Computed values

Formula	Symmetry	Case	experiment	Functional	Refractive index at 589 nm with excitons
rock-salt AlN	-	-	AlN (P63mc): refractive index 2.19 (at 589 nm)	HSE06+BSE	2.383
monoclinic Rb2NaInI4	#10	-	-	HSE06+BSE	2.293
KLiSe	P-6m2	-	-	HSE06+BSE	2.320
tetragonal ordered LaOCl0.5I0.5	#99	-	-	HSE06+BSE	2.117
orthorhombic LiMgInO3	#44	-	-	HSE06+BSE	2.045
2H-SiC	#186	+0.8% isotropic strain within the (11-20) plane	unstrained SiC (2H, P63mc): refractive index 2.6686 (at 500 nm)	HSE06+BSE	2.721
tetragonal YOBr	#129	-	-	G0W0+BSE	2.085
tetragonal YCuOS	#129	under 5 GPa	-	HSE06+BSE	2.747
MgCdO2	Pmmn	-	-	HSE06+BSE	2.232
Ruddlesden-Popper Ba2SnO4	#139	shear strain of +4.5% between the [001] and [100] directions	-	HSE06+BSE	2.134
orthorhombic InAl2N3	#36	-	-	G0W0+BSE	2.353
trigonal AcScTeO6	#149	uniaxial strain ∥ [0001]: +2%	-	HSE06+BSE	2.008
tetragonal HfO2	-	-	HfO2 (phase not stated): refractive index 1.95 (infrared)	HSE06+BSE	2.223
zinc-blende BeS	#216	uniaxial strain ∥ [110]: +2%	-	HSE06+BSE	2.497
defect chalcopyrite CdAl2Se4	I-4	-	-	HSE06+BSE	2.721
Bi2GaO4F	C2/m	-	-	HSE06+BSE	2.526
trigonal Ba3As6N8O6	#147	-	-	HSE06+BSE	2.098
FrGaO2	I-42d	-1.2% biaxial strain in the (001) plane	-	HSE06+BSE	2.006
rhombohedral Ba2BiNbO6	#148	-	-	HSE06+BSE	2.562
MgAl2O4 spinel	Fd-3m	-	refractive index 1.718 (spinel, at 589 nm, red gem spinel)	HSE06+BSE	1.776
tetragonal CaZnSi2N4	#82	-	-	HSE06+BSE	2.314
orthorhombic GaAl2N3	#71	under 2 GPa	GaAl2N3 (alloy, P63mc): refractive index 2.176 (film, in the basal plane, prism coupling at 632.8 nm)	HSE06+BSE	2.430
filled β-cristobalite-type CsTaN2	-	-	-	HSE06+BSE	2.802
tetragonal ordered Ga0.5Al0.5N	#129	under 8 GPa	-	HSE06+BSE	2.440